WC predicts that cubic TiSnO$_{3}$ (optimized from Pm-3m input geometry) has an average volume per atom of 11.9 Å3/atom.
BEEF-vdW gives the yttrium zirconium nitride Y$_{4}$ZrN$_{5}$ [I4/m] an average volume per atom of 14.1 Å3/atom.
SevenNet-0 (machine-learned potential) predicts that CoNiCu [P3m1] has an average volume per atom of 11.3 Å3/atom.
HSE12s gives NbRu$_{5}$CoAl$_{5}$ intermetallic [I$\bar{4}$m2] (at 3 GPa) an average volume per atom of 13.0 Å3/atom.
PET-MAD-S 1.6 (machine-learned potential) predicts that GaIn$_{2}$P$_{2}$As [Cm] has an average volume per atom of 24.6 Å3/atom.
PET-OMat-S (machine-learned potential) gives PdIrNi2Ge2 [No. 187] an average volume per atom of 13.7 Å3/atom.
MACE-MPA-0+D3(BJ) (machine-learned potential) predicts that CuNbO3 [P21/c] (-1% biaxial strain in the (001) plane) has an average volume per atom of 11.3 Å3/atom. Experiment gives unstrained CuNbO3 (C2/m) a volume of 13.54 Å³/atom (diffraction).
BLYP gives Ag3In [I4/mmm] (-0.8% uniaxial strain along [001]) an average volume per atom of 20.7 Å3/atom. Experiment gives unstrained Ag3In (Pm-3m) a volume of 17.79 Å³/atom (diffraction).
r2SCAN+rVV10 predicts that Cu2MoTe4 [I-42m] has an average volume per atom of 27.7 Å3/atom.
r2SCAN+rVV10 predicts that PdCo2PtGe2 [P3m1] has an average volume per atom of 13.4 Å3/atom.
PET-MAD-S 1.6 (machine-learned potential) predicts that BaSiCl$_{6}$ [Fm$\bar{3}$m] has an average volume per atom of 36.1 Å3/atom.
DFT (r2SCAN) gives Ni$_{3}$Au$_{2}$Ga$_{2}$ intermetallic [R$\bar{3}$m] an average volume per atom of 13.9 Å3/atom.
DFT-PBEsol gives Sc$_{5}$PSe$_{4}$ [I4/m] (uniaxial [100] strain of -1.6%) an average volume per atom of 19.3 Å3/atom.
rSCAN gives rock salt InTe (at 1.5 GPa) an average volume per atom of 29.3 Å3/atom. Experiment gives InTe (Fm-3m) at ambient pressure a volume of 29.22 Å³/atom (diffraction).
rVV10 predicts that TiSn2NbS8 [P3m1] has an average volume per atom of 21.7 Å3/atom.
BEEF-vdW predicts that C21H12OS2 [P2/c] has an average volume per atom of 11.8 Å3/atom. Experiment gives it a volume of 10.89 Å³/atom (293 K, diffraction).
hybrid DFT (HSE06) predicts that OsBaGeO$_{6}$ [P312] has an average volume per atom of 14.5 Å3/atom.
DFT (r2SCAN) predicts that Pb2SnHf3O9 [P4/mmm] has an average volume per atom of 13.9 Å3/atom.
N12 gives the niobium telluride NbTe$_{4}$ [P4/mcc] (+1.5% (100) biaxial strain) an average volume per atom of 28.9 Å3/atom. In the lab, unstrained NbTe4 (P4/mcc) shows a volume of 28.88 Å³/atom (diffraction).
hybrid DFT (HSE06) gives chalcopyrite GaAgTe$_{2}$ (+1% (001) biaxial strain) an average volume per atom of 31.1 Å3/atom. Measurements on unstrained GaAgTe2 (I-42d) find a volume of 29.51 Å³/atom (diffraction).
DFT-PBEsol gives TaPd$_{2}$Al intermetallic [P6$_{3}$/mmc] an average volume per atom of 15.8 Å3/atom.
MACE-MPA-0 (machine-learned potential) gives 4H hexagonal Ag (uniaxial [11$\bar{2}$0] strain of -2%) an average volume per atom of 17.9 Å3/atom. Experiment gives unstrained Ag (P63/mmc) a volume of 18.04 Å³/atom (diffraction).
DFT-PBEsol predicts that the ruthenium cobalt nickel silicide RuCoNiSi$_{6}$ [Imm2] has an average volume per atom of 13.4 Å3/atom.
DFT (r2SCAN) gives V$_{2}$Hf$_{2}$C$_{3}$N [R$\bar{3}$m] an average volume per atom of 10.5 Å3/atom.
hybrid DFT (HSE06) predicts that the uranium tungsten nitride UWN$_{4}$ [P4/mmm] has an average volume per atom of 10.7 Å3/atom.
MACE-MPA-0 (machine-learned potential) predicts that Li$_{7}$Ag$_{2}$ intermetallic [P$\bar{3}$1m] has an average volume per atom of 17.8 Å3/atom.
DFT (r2SCAN) gives the cesium telluride Cs$_{2}$Te$_{5}$ [C2/m] an average volume per atom of 43.7 Å3/atom.
SevenNet-l3i5 (machine-learned potential) predicts that Ni$_{3}$PdZr$_{2}$HfSb$_{4}$ [Pm] has an average volume per atom of 19.6 Å3/atom.
r2SCAN+rVV10 gives C4H5NO3 [P212121] (at 2 GPa) an average volume per atom of 8.0 Å3/atom. In the lab, C4H5NO3 (P212121) at ambient pressure shows a volume of 9.41 Å³/atom (133 K, diffraction).
DFT (r2SCAN) gives BaRuO3 [P63mc] (-3% biaxial strain in the (10-10) plane) an average volume per atom of 13.9 Å3/atom. In experiments on unstrained BaRuO3 (R-3m), the volume is 13.78 Å³/atom (diffraction).
hybrid DFT (HSE06) predicts that the cadmium mercury sulfide Cd$_{3}$Hg$_{2}$S$_{5}$ [Imm2] has an average volume per atom of 25.8 Å3/atom.
SevenNet-l3i5 (machine-learned potential) predicts that NbTi$_{6}$Mo intermetallic [P4/mmm] has an average volume per atom of 16.8 Å3/atom.